First-principles data

[HSE] Ag4Si5O12 (space group I-4): calculated band gap = 4.34 eV
[r²SCAN+rVV10] Ti2Mg5Sr2K2Sb6TeO30 (space group No. 143): volume = 12.8 Å³ per atom
[the study of a defect (r²SCAN, against HSE06's band edges)] chalcopyrite AlCuS2 (space group No. 122), substitutional phosphorus on the sulfur site: defect's formation energy in mid-gap, under the growth that favours it = 0.52 eV
[HSE] MnZn8Hg7Se8S8 (space group No. 160): calculated band gap = 1.42 eV
[GGA-PBEsol] Ir4BeB3 (space group I4/mcm), (100) surface: work function = 4.93 eV
[r²SCAN] Cu5TeS2 (space group No. 36): magnetic moment = 0.00 μB per atom
[HSE] AcSCl (space group No. 166): calculated least direct gap = 4.35 eV, calculated band gap with spin-orbit coupling = 4.33 eV
[r²SCAN+rVV10] Be15Se17 (space group No. 35): magnetic moment = 0.00 μB per atom
[r²SCAN] C38-type AlMnGe: bulk modulus = 110 GPa
[r²SCAN+rVV10] MgScInS4 (space group P4122), (001) surface: surface energy = 0.73 J/m²
[r²SCAN+rVV10] PuS2 (space group P-3m1): largest atomic moment = 4.11 μB, magnetisation = 0.00 T, lead of parallel spins over the best other order = -3 meV per magnetic atom
[G0W0 with spin-orbit coupling] InBO3 (space group No. 146): calculated band gap = 4.80 eV; vs experiment: InBO3 (R-3c): band gap 5.4 eV (powder)
[r²SCAN] Mn4Si3P (space group No. 146): formation energy = -0.34 eV per atom
[r²SCAN] CoFeAs4 (space group No. 10): shear modulus = 109 GPa, Young's modulus = 258 GPa
[r²SCAN+U] Ba2CoSbO6 (space group P-6m2): formation energy = -2.23 eV per atom
[TASK] Sn2InCuCo2Ta2Hf (space group No. 44): calculated excess of the least direct gap over the band gap in TASK = 0.06 eV
[r²SCAN] CsK7 (space group Fm-3m): volume = 81.9 Å³ per atom
[r²SCAN+U] Ni4ZnO5 (space group No. 12): largest atomic moment = 1.67 μB, magnetisation = 0.00 T, lead of parallel spins over the best other order = -81 meV per magnetic atom
[r²SCAN+rVV10] CsSbO3 (space group No. 148): formation energy = -1.76 eV per atom
[r²SCAN+rVV10] K2CaTiO4 (space group Pbcm): density = 3.49 g/cm³, energy above competing phases = 72 meV/atom, cohesive energy = 5.32 eV/atom
[r²SCAN] monoclinic NbInO4, neutral oxygen-site vacancy: change of the net moment by a vacancy = 0.00 μB
[r²SCAN] Be3GePN5(1 0 0) slab (space group No. 81): ionization energy = 5.78 eV
[r²SCAN] Ga2Co4Sc9Si (space group No. 123) (remark: the magnetic order is undecided): magnetic moment = 0.00 μB per atom
[r²SCAN] BiPbPt (space group No. 189): volume = 24.6 Å³ per atom
[r²SCAN] cubic double perovskite MoMgSr2O6: shear modulus = 91.1 GPa, Young's modulus = 226 GPa
[r²SCAN+rVV10] MgSrSi2S6 (space group No. 140): bulk modulus = 35 GPa
[r²SCAN] Ni16V3Ta3Si7 (space group No. 42): volume = 11.7 Å³ per atom
[r²SCAN] CeCo2Si2 (space group I4/mmm): formation energy = -0.70 eV per atom
[a fit to the RPA's screening (on r²SCAN's bands)] Hg3MgSeS3 (space group No. 25): inverse range of the screening = 1.18 Å⁻¹
[r²SCAN] Cu2GeS3(0 1 0) slab (space group No. 44): work function = 4.77 eV
[r²SCAN+rVV10] Th5Mn2Ni2N9 (space group No. 71): density = 10.53 g/cm³, energy above competing phases = 28 meV/atom, cohesive energy = 6.52 eV/atom, states at Fermi level = 0.15 per eV per atom
[r²SCAN] Bi3Pd (space group No. 15): density = 11.01 g/cm³, energy above competing phases = 44 meV/atom, cohesive energy = 2.85 eV/atom, states at Fermi level = 0.39 per eV per atom